3R-AlAgO2 by G0W0 with the Bethe-Salpeter equation (from r²SCAN) (remark: estimated for the indirect exciton, with the direct one at 3.65 eV) => calculated optical bandgap at the G0W0/BSE level 2.44 eV; vs expt.: band gap = 3.2 eV (3-layer polytype, powder, diffuse reflectance)